Benchmark for Sc3C4 (P4/mnc)

Bulk modulus
- calculated, r²SCAN: 143 GPa
- experiment: 144 GPa